PET-OMat-S (machine-learned potential) run on HfZrCN (space group #6), +1% uniaxial strain along [010] finished: volume = 12.4 Å³ per atom
PET-OMat-S (machine-learned potential) run on Na4Ca2CS2 (space group #123) finished: lowest optical phonon at the zone centre (negative if imaginary) = -95.85 cm⁻¹
PW91 run on BaFe2HfO6 (space group #123) finished: computed band gap = 0.00 eV
optB88-vdW run on Mg3Zn5O8 (space group #6), Pm order with 54% unlike pairs finished: formation energy = -2.21 eV per atom
revTPSS run on pyrochlore calcium pyrotantalate finished: hole mass (harmonic mean over directions) = 1.632 m_e
PET-OMat-S (machine-learned potential) run on PdInSn2 (space group #164), +1.2% biaxial strain in the (10-10) plane finished: energy relative to the unstrained cell = 1.302 meV/atom, mean in-plane stress, positive in tension = 0.702 GPa
PET-MAD-S 1.6 (machine-learned potential) run on Cd2BeS2Se (space group #44) finished: volume = 22.1 Å³ per atom
DFT-r2SCAN run on B1 vanadium monocarbide, +2% biaxial strain in the (001) plane, other dimensions held finished: mean distance to the nearest neighbour = 2.074 Å, shortest distance from C to its first shell of neighbours = 2.074 Å, longest distance from C to its first shell of neighbours = 2.116 Å
DFT-HSE06 run on ZrBeSi (space group P63/mmc), +1.5% biaxial strain in the (10-10) plane finished: computed band gap = 0.00 eV
MACE-MPA-0 (machine-learned potential) run on Au2Ag3In3 (space group Pmm2), -4.5% uniaxial strain along [100] finished: volume = 19.9 Å³ per atom
DFT-PBEsol run on Fe5CoNi2B8 (space group #6), -1% uniaxial strain along [100] finished: volume = 7.7 Å³ per atom
DFT-r2SCAN run on Cu4InBi (space group #187), at 12 GPa finished: density of states within about 0.2 eV of the Fermi level = 0.287 states/eV per atom
DFT-PBE run on tetragonal lead titanium oxide (remark: doubtful: it relaxed to a cell whose proportions differ from the given one's by over 8%) finished: energy relative to the Pm-3m structure = -43.95 meV/atom
DFT-PBE run on CuPt-ordered Ga2AsSb (space group R3m) finished: volume = 26.9 Å³ per atom
HSE06@PBE run on β-gallium(II) selenide finished: computed band gap = 1.58 eV [experiment: band gap = 2.0 eV]
mBJ run on Al2PAs (space group #160) finished: mean electron effective mass = 0.37 electron masses
DFT-PBEsol run on cubic zinc(II) sulfide, +1% uniaxial strain along [111] finished: static dielectric constant = 9.0 [experiment: unstrained ZnS (β, F-43m): static permittivity = 8.3]
DFT-PBE run on Mg3ZnO4 (space group #123) finished: energy relative to the R-3m structure = -1.29 meV/atom
DFT-PBE run on Ba2CaTi3O9 (space group #123), +1% biaxial strain in the (001) plane finished: lattice constant a = 4.021 Å, lattice constant c = 11.85 Å, density = 5.218 g/cm³, mean distance to the nearest neighbour = 2.146 Å, shortest distance from Ba to its first shell of neighbours = 2.844 Å, longest distance from Ba to its first shell of neighbours = 2.880 Å
HSEsol run on TaNb4P5 (space group P-6m2) (remark: doubtful: the step to a band edge, which was taken from another method's bands, may not hold here) finished: computed band gap = 0.00 eV
r²SCAN+D3(BJ) run on Ga2TeSe (space group #156), +1.6% biaxial strain in the (0001) plane finished: energy relative to the unstrained cell = 4.130 meV/atom, mean in-plane stress, positive in tension = 1.602 GPa
DFT-r2SCAN run on TiO2 (titania) (space group #152), +1% uniaxial strain along [11-20], other dimensions held finished: mean distance to the nearest neighbour = 1.812 Å, shortest distance from Ti to its first shell of neighbours = 1.811 Å, longest distance from Ti to its first shell of neighbours = 1.813 Å
rev-vdW-DF2 run on ScHO2 (space group #36) finished: formation energy = -2.77 eV per atom [experiment: ScHO2 (orthorhombic): formation enthalpy = -1093.3 kJ/mol (298 K)]
DFT-r2SCAN run on Pb2HgSn2Te5 (space group #99) finished: density of states within about 0.2 eV of the Fermi level = 0.266 states/eV per atom